| formula | symmetry | system | functional | result | experiment |
|---|---|---|---|---|---|
| ScGaAlN3 | P3m1 | - | GGA-PBEsol | a-axis lattice constant 3.225 Å; lattice parameter c 7.992 Å; ρ_calc 4.237 g/cm³; mean distance to the closest neighbouring atom 1.949 Å | - |
| Y2Sc3N5 | C2/m | +1.5% biaxial strain in the (001) plane | GGA-PBEsol | a-axis lattice constant 10.48 Å; lattice parameter b 4.725 Å; lattice parameter c 7.348 Å; ρ_calc 4.980 g/cm³; mean distance to the closest neighbouring atom 2.259 Å; shortest bond length from Y to its first coordination sphere 2.309 Å | - |
| BaCaHf2O6 | Pmm2 | at 4 GPa | GGA-PBEsol | a-axis lattice constant 4.084 Å; lattice parameter b 5.781 Å; lattice parameter c 5.848 Å; ρ_calc 7.582 g/cm³; mean distance to the closest neighbouring atom 2.141 Å; shortest bond length from Ba to its first coordination sphere 2.832 Å | - |
| TiAl | R-3m | - | GGA-PBE | a-axis lattice constant 2.884 Å; lattice parameter c 14.00 Å; ρ_calc 3.698 g/cm³; mean distance to the closest neighbouring atom 2.867 Å; shortest interatomic distance involving Al 2.867 Å | TiAl (P4/mmm): density 3.9 g/cm³ |
| Ta5MoC6 | C2/m | - | GGA-PBEsol | a-axis lattice constant 16.25 Å; lattice parameter b 3.131 Å; lattice parameter c 5.419 Å; ρ_calc 13.69 g/cm³; mean distance to the closest neighbouring atom 2.205 Å; β angle of the conventional unit cell 109.4 degrees | - |
| double perovskite Ba2CaReO6 | Fm-3m | at 3 GPa | GGA-PBEsol | a-axis lattice constant 8.251 Å; ρ_calc 7.059 g/cm³; mean distance to the closest neighbouring atom 2.139 Å; mean Re-site bond distance (CN = 6) 1.903 Å | Ba2CaReO6 (Fm-3m) at ambient pressure: a = 8.371 Å (diffraction) |
| Cs2Mn3CoF12 | R-3m | - | PBE+U | a-axis lattice constant 7.554 Å; lattice parameter c 18.59 Å | - |
| Ag2CuIn3Sn2 | Pm | - | GGA-PBE | a-axis lattice constant 5.677 Å; lattice parameter b 4.461 Å; lattice parameter c 7.411 Å; ρ_calc 7.622 g/cm³; mean distance to the closest neighbouring atom 2.761 Å; β angle of the conventional unit cell 91.40 degrees | - |
| HfZrTi2S8 | Cmm2 | -1% biaxial strain in the (001) plane | GGA-PBE | a-axis lattice constant 8.410 Å; lattice parameter b 8.420 Å; lattice parameter c 7.202 Å; ρ_calc 4.050 g/cm³; mean distance to the closest neighbouring atom 2.397 Å; shortest bond length from S to its first coordination sphere 2.335 Å | - |
| ordered Ge2.5Si0.5C | R3m | +2% biaxial strain in the (0001) plane | GGA-PBEsol | a-axis lattice constant 3.652 Å; lattice parameter c 35.64 Å; ρ_calc 5.026 g/cm³; mean distance to the closest neighbouring atom 2.132 Å; shortest bond length from C to its first coordination sphere 1.980 Å; distance from carbon to the furthest atom in its first coordination sphere 2.188 Å | - |
| ordered In0.4Al0.6As | C2 | -2% biaxial strain in the (001) plane | GGA-PBE | a-axis lattice constant 12.91 Å; lattice parameter b 5.787 Å; lattice parameter c 9.249 Å; ρ_calc 4.543 g/cm³; mean distance to the closest neighbouring atom 2.495 Å; shortest bond length from Al to its first coordination sphere 2.454 Å | - |
| MgZn2O3 | Cm | -1.2% biaxial strain in the (100) plane | GGA-PBEsol | a-axis lattice constant 11.92 Å; lattice parameter b 3.222 Å; lattice parameter c 7.561 Å; ρ_calc 4.789 g/cm³; mean distance to the closest neighbouring atom 1.962 Å; shortest bond length from Zn to its first coordination sphere 1.960 Å | - |
| PtAuIn2Ge2 | R-3m | - | GGA-PBE | a-axis lattice constant 4.374 Å; lattice parameter c 23.93 Å; ρ_calc 9.636 g/cm³; mean distance to the closest neighbouring atom 2.725 Å; shortest bond length from In to its first coordination sphere 2.763 Å; distance from indium to the furthest atom in its first coordination sphere 3.518 Å | - |
| rutile SnO2 | - | - | GGA-PBE | a-axis lattice constant 4.832 Å; lattice parameter c 3.243 Å; ρ_calc 6.612 g/cm³; mean distance to the closest neighbouring atom 2.092 Å; shortest bond length from O to its first coordination sphere 2.092 Å; distance from oxygen to the furthest atom in its first coordination sphere 2.095 Å | a = 4.73, c = 3.18 Å (cassiterite), density 6.9 g/cm³ (cassiterite, average for mineral) |
| InAlPSb | Pmm2 | - | GGA-PBE | a-axis lattice constant 4.243 Å; lattice parameter b 4.313 Å; lattice parameter c 6.079 Å; ρ_calc 4.396 g/cm³; mean distance to the closest neighbouring atom 2.547 Å; shortest bond length from Sb to its first coordination sphere 2.655 Å | - |
| merenskyite (PdTe2) | - | at 3 GPa | GGA-PBE | a-axis lattice constant 4.049 Å; lattice parameter c 5.056 Å; ρ_calc 8.364 g/cm³; mean distance to the closest neighbouring atom 2.709 Å; shortest bond length from Pd to its first coordination sphere 2.709 Å; distance from palladium to the furthest atom in its first coordination sphere 2.709 Å | PdTe2 (Cd(OH)2 (C6) type, P-3m1) at ambient pressure: density 8.33 g/cm³ (single crystal, pycnometry); PdTe2 (CdI2 type (C6), P-3m1) at ambient pressure: a = 4.03, c = 5.12 Å |
| ordered ZnS0.5Se0.5 | P-4m2 | +1% biaxial strain in the (001) plane | GGA-PBE | a-axis lattice constant 3.994 Å; lattice parameter c 5.524 Å; ρ_calc 4.557 g/cm³; mean distance to the closest neighbouring atom 2.408 Å; shortest bond length from S to its first coordination sphere 2.387 Å; distance from sulfur to the furthest atom in its first coordination sphere 2.387 Å | - |
| ordered Sn0.1Si0.4Ge0.5 | R3m | +1.6% uniaxial strain along [0001] | GGA-PBEsol | a-axis lattice constant 3.978 Å; lattice parameter c 49.88 Å; ρ_calc 4.331 g/cm³; mean distance to the closest neighbouring atom 2.432 Å; shortest bond length from Sn to its first coordination sphere 2.551 Å; distance from tin to the furthest atom in its first coordination sphere 2.663 Å | - |
| ordered Ta0.5Nb0.5C | P-6 | at 2 GPa | GGA-PBE | a-axis lattice constant 5.281 Å; lattice parameter c 6.014 Å; ρ_calc 10.22 g/cm³; mean distance to the closest neighbouring atom 2.163 Å; shortest bond length from Nb to its first coordination sphere 2.149 Å; distance from niobium to the furthest atom in its first coordination sphere 2.198 Å | - |
| ErNi6Si6 | P6/mmm | - | GGA-PBE | a-axis lattice constant 4.980 Å; lattice parameter c 7.656 Å | - |
| RuCoNi2Si8 | Cmmm | - | GGA-PBE | a-axis lattice constant 7.771 Å; lattice parameter b 10.97 Å; lattice parameter c 3.842 Å; ρ_calc 5.091 g/cm³; mean distance to the closest neighbouring atom 2.341 Å; shortest bond length from Si to its first coordination sphere 2.327 Å | - |
| Na2Au2TeSe | P4mm | at 1.5 GPa | GGA-PBEsol | a-axis lattice constant 4.281 Å; lattice parameter c 7.186 Å; ρ_calc 8.150 g/cm³; mean distance to the closest neighbouring atom 2.872 Å; shortest bond length from Te to its first coordination sphere 2.845 Å; distance from tellurium to the furthest atom in its first coordination sphere 3.081 Å | - |
| PtNiGeSi | Pmn2_1 | +2.4% biaxial strain in the (001) plane | GGA-PBEsol | a-axis lattice constant 3.578 Å; lattice parameter b 5.647 Å; lattice parameter c 5.701 Å; ρ_calc 10.22 g/cm³; mean distance to the closest neighbouring atom 2.410 Å; shortest bond length from Ni to its first coordination sphere 2.371 Å | - |
| NaCl-type HgS | - | at 4 GPa | GGA-PBE | a-axis lattice constant 5.480 Å; ρ_calc 9.393 g/cm³; mean distance to the closest neighbouring atom 2.740 Å; shortest bond length from Hg to its first coordination sphere 2.740 Å; distance from mercury to the furthest atom in its first coordination sphere 2.740 Å; ΔV/V0 -5.094 % | HgS (red, P3121) at ambient pressure: density 8.09 g/cm³ (298 K) |